ErHP4O12 (P21/c): theory against experiment

Volume. Calculations give 12.63 Å³/atom with DFT (r2SCAN). Measurements give 12.63 Å³/atom (diffraction).